Computed values

## TiSiC2 in P3m1, #156, ε_biax = +1.5% in the (0001) plane
WC results
calculated direct band gap: 1.342 eV

## copper zinc tin sulfide in I-4, #82
LDA results
calculated bandgap energy: 0.20 eV

## HfZrTiSiO8 in P2, #3, ε_biax = +1% in the (100) plane
PBEsol results
remark: doubtful
hole effective mass m_h* harmonically averaged over directions: 3.063 mₑ

## ZrNb2MoN4 in P2/m, #10, -1.6% uniaxial deformation along [010]
PBEsol results
length of lattice vector a: 5.092 Å
length of lattice vector b: 2.883 Å
c-axis lattice parameter: 5.809 Å
density: 8.354 g cm⁻³
average nearest-neighbour interatomic distance: 2.194 Å
d_min(N–first shell): 2.163 Å

## Al4P3As in Pm, #6
HSE06@PBE results
calculated bandgap energy: 2.47 eV

## LiZnAsO4 in I-4
PBE results
density: 3.720 g cm⁻³
average nearest-neighbour interatomic distance: 1.807 Å
length of lattice vector a: 4.877 Å
c-axis lattice parameter: 7.929 Å
mean distance d_avg of the 4 nearest atoms from the Zn site: 1.999 Å

## FeCoNi in I4mm, +2% biaxial strain in the (100) plane, other dimensions held
LDA results
total magnetic moment per atom: 1.61 μB per atom
expt.: unstrained Fe0.333Co0.333Ni0.333 (alloy, Fm-3m): saturation moment per atom = 1.702 μB (5 K, SQUID magnetometry)

## zinc-blende GaN in F-43m
GW (G0W0 from PBEsol) results
calculated direct band gap: 2.621 eV
expt.: band gap = 3.3 eV (cubic)

## Sb2Se3 in Pnma, +1.5% uniaxial strain along [010]
MACE-MPA-0+D3(BJ) (machine-learned potential) results
strain energy per atom: 0.747 meV/atom
applied uniaxial stress (σ > 0 for tension): 0.572 GPa

## Cu3Al in Pmmn, -1% biaxial strain in the (001) plane
rSCAN results
N(E) within ~0.2 eV of E_F: 0.302 states/eV per atom

## Cu2V2O6Te in C2/m, #12
r²SCAN results
total magnetic moment per atom: 0.36 μB per atom

## Cs2PbF6 in Fm-3m, on the lattice of Cs2GeF6
HSE06@PBE results
calculated direct band gap: 5.534 eV

## Eu7F12ClBr in P-6, #174
PBE+U results
length of lattice vector a: 10.20 Å
c-axis lattice parameter: 3.993 Å

## EuIn2As2 in P63/mmc, #194, +2% uniaxial deformation along [1-100]
PBEsol results
remark: doubtful
N(E) within ~0.2 eV of E_F: 0.255 states/eV per atom
degree of spin polarisation around E_F: 83.65 %

## cubic zinc sulphide, +2.4% biaxial strain in (001), no Poisson relaxation
PBE results
remark: without LO-TO splitting
ω_max(Γ): 237 1/cm
expt.: unstrained ZnS (F-43m): highest zone-centre phonon = 277 cm⁻¹ (Raman scattering at room temperature)

## SnPbBr4 in P2/m, #10, [010]–[001] shear strain: +1.8%
SCAN results
electron band mass: 0.41 mₑ